DFT results

Within PBE+D3(BJ), CaF₂ (Fm3̄m) (under biaxial strain of -2% in the (001) plane) is found to have a volume of 13.2 Å³/atom. As measured, unstrained CaF2 (Fm-3m) has a volume of 13.59 Å³/atom (298 K, diffraction).

Within GGA-PBE, β-cristobalite SiO₂ (Fd3̄m) (ε_[001] = -1.2%, uniaxial) is found to have an energy relative to the unstrained cell of 0.632 meV/atom and a uniaxial stress, positive in tension of -0.911 GPa.